1. rock-salt HfN [Fm-3m], -0.8% uniaxial strain along [111]: DFT (PBEsol) computed band-gap energy 0.00 eV; vs observed: unstrained HfN (Fm-3m): band gap 0 eV (a metal, no gap)
2. PdNiCuSi [I-4m2]: rMS-RPBEl computed band-gap energy 0.00 eV
3. SeZr2 [#63]: r2SCAN meta-GGA computed band-gap energy 0.00 eV
4. CuPt4 [#69]: mTASK computed band-gap energy 0.00 eV
5. In3O8ScSr2 [#8]: r2SCANh computed band-gap energy 3.63 eV
6. CdGeO5Sn [#15]: HSE06 hybrid DFT computed band-gap energy 3.50 eV
7. O2Te [#5], -1.5% isotropic strain within the (100) plane: LMBJ computed band-gap energy 4.16 eV; vs observed: unstrained O2Te (amorphous): optical gap 3.37 eV
8. Al2NP [R3m]: revPBE0 computed band-gap energy 1.02 eV
9. AgCdGaSSe2 [#1]: DFT-LDA computed band-gap energy 0.00 eV
10. FeGa5Sc [#123]: HISS computed band-gap energy 0.00 eV
11. Mo3P [Pm-3n], on the lattice of V3P: r2SCAN+SOC computed band-gap energy 0.00 eV; vs observed: unstrained Mo3P (I-42m): band gap 0 eV (a metal, no gap)
12. BiCuOS [#129]: evGW@r2SCAN computed band-gap energy 1.02 eV; vs observed: band gap 1.1 eV (tetragonal ZrCuSiAs type, powder, 300 K, UV-Vis diffuse reflectance)
13. PbGe2Te3 [Cm], -2% biaxial strain in the (001) plane: r2SCAN meta-GGA computed band-gap energy 0.62 eV
14. InO4Sb [#141], lattice fixed to that of InPO4: DD-RSH-CAM computed band-gap energy 4.93 eV
15. Ca2O6ScTa [#123]: HSEsol computed band-gap energy 4.41 eV
16. Ca5F4N4Sr3 [#8]: HSE06 hybrid DFT computed band-gap energy 2.69 eV